Simulation summary

Task: estimate the r2SCAN result for the (110) surface plane of tetragonal Nb1 O4 V1 [No. 109] (9.4 Å thick film).
Answer: net spin moment 0.33 μB per atom

Q: What does r2SCAN give for antimony incorporated on the beryllium sublattice (SbBe) in cubic Be4 O7 Te1 [No. 216] (1 out of 16)?
A: The theoretical widest band gap in the vicinity of the Fermi level is 1.587 eV and the theoretical E_gap (HOMO-LUMO) is 0.000 eV.

Task: estimate the PBEsol result for trigonal B1 In1 N2 [No. 156] (remark: doubtful).
Answer: mean high-frequency relative permittivity 8.620 and n_avg (long-wavelength limit, mean over directions) 2.936

Q: What does MACE-MPA-0 (machine-learned potential) give for a neutral interstitial carbon atom (C_i) in hexagonal Mo2 N1 [No. 194] (Mo-rich environment, 24 atoms per supercell)?
A: The energy of formation is -0.03 eV.

Q: What does rigid-ion Morse (force field) give for monoclinic ZrO2?
A: The V/N is 11.8 A^3/atom.
As measured, ZrO2 (P21/c) has a volume of 11.74 Å³/atom (diffraction).

Task: estimate the rigid-ion Morse (force field) result for the (11-20) surface plane of hexagonal delafossite ScCuO2 (4.9 Å thick film).
Answer: E_surf 1.21 J/m²

Q: What does HSE06@PBE give for antifluorite Li2Te?
A: The theoretical band gap is 3.16 eV.

Task: estimate the rigid-ion Morse (force field) result for the (11-20) surface plane of ilmenite MgTiO3 (7.6 Å thick film).
Answer: E_surf 1.75 J/m²

Q: What does LDA give for trigonal S2 Ti1 [No. 164]?
A: The mean carrier speed at the Fermi energy is 3.593 10⁵ m/s.

Q: What does PBEsol give for orthorhombic Cl3 Cs2 F3 Pt1 [No. 42]?
A: The ΔEf is -1.75 eV atom⁻¹.

Task: estimate the LDA result for neutral sulfur on the zirconium site (SZr) in a sheet of S2 Zr1 (36-site supercell) (remark: doubtful).
Answer: E_vac − E_VBM 6.53 eV

Task: estimate the WC result for the (0001) surface plane of hexagonal-diamond Ge (13.2-Å-thick slab passivated with hydrogen) (remark: doubtful: it includes the strain energy of another functional's geometry).
Answer: γ (relative to bulk and molecular H2) 0.219 J/m²

Q: What does LDA give for PbTiO3 [Amm2]?
A: The V/N is 12.0 A^3/atom.
Experiment gives PbTiO3 (P4mm) a volume of 12.66 Å³/atom (90 K, diffraction).

Task: estimate the LDA result for a sheet of rhombohedral Bi1 Ge1 Sb1 Te4 [No. 160] (1 monolayer) (remark: doubtful).
Answer: E_vac − E_VBM 5.32 eV

Task: estimate the PBEsol result for trigonal Co1 Ni1 Pd1 [No. 156].
Answer: unit cell dimension a 2.590 Å, cell length c 6.197 Å, mass density 10.34 g cm⁻³, mean nearest-neighbour distance 2.469 Å and minimum atomic pair distance r_min 2.408 Å

Task: estimate the PBE result for gallium incorporated on the silicon sublattice (GaSi) in hexagonal C2 Nb1 Si1 [No. 186] (1 out of 8) (remark: doubtful).
Answer: average nearest-neighbor distance at the 4-coordinate dopant site 2.066 Å

Q: What does LDA give for In substituting for Ge (site 6 of 6) in Sn2Ge3 [Cm] (1 in 18)?
A: The average DOS within approximately ±0.4 eV of the Fermi level is 0.133 states/eV per atom.

Q: What does PBE+D3(BJ) give for monoclinic ordered In0.75Ga0.25Se0.25S0.75 [No. 6]?
A: The effective mass of electrons is 0.14 m_e.

Q: What does PBE+D3(BJ) give for the (110) surface plane of zinc-blende GaSb (17.3 Å thick film)?
A: The E_vac − E_VBM is 4.46 eV.
When it is measured, the ionisation energy is 4.76 eV (single crystal, (110) face, photoelectric threshold).

Q: What does r2SCAN+SOC give for trigonal Al6 Co1 Cu2 Ni1 [No. 156]?
A: The average DOS within approximately ±0.4 eV of the Fermi level is 0.222 states/eV per atom.

Task: estimate the PBEsol result for monoclinic ordered Zr0.5Ti0.5O2 [No. 12].
Answer: ΔEf -3.32 eV atom⁻¹
In the lab, ZrTiO4 (Pbcn) shows a formation enthalpy of -2024.1 kJ/mol (298 K).

Q: What does LAK give for a sheet of monoclinic Br3 In1 [No. 12] (thickness of 2 layers) (remark: doubtful)?
A: The harmonic average of the effective mass of holes over crystal directions is 2.388 m_e.

Q: What does PBEsol give for Cr substituting for Ni in ilmenite NiTiO3 [R-3] (1 in 8) (remark: not the ground state)?
A: The net spin magnetisation per cell is 16 Bohr magnetons.

Task: estimate the LDA result for the (010) surface plane of orthorhombic I1 In1 [No. 63] (12.4 Å thick film).
Answer: E_surf 0.20 J/m²